Simulation summary

[CHGNet 0.3.0 (machine-learned potential)] anatase TiO₂ (#141): volume = 11.7 Å³/atom [experimental value: volume = 11.35 Å³/atom (298 K, diffraction)]
[HISS] trigonal Ta₂C (#162): volume = 13.6 Å³/atom [experimental value: Ta2C (P-3m1): volume = 13.77 Å³/atom (293 K, diffraction)]
[PBEsol] tetragonal Mn₂OSe (#122) (remark: not the ground state): volume = 17.6 Å³/atom
[PET-MAD-S 1.6 (machine-learned potential)] trigonal B₆NP₅ (#156): volume = 10.8 Å³/atom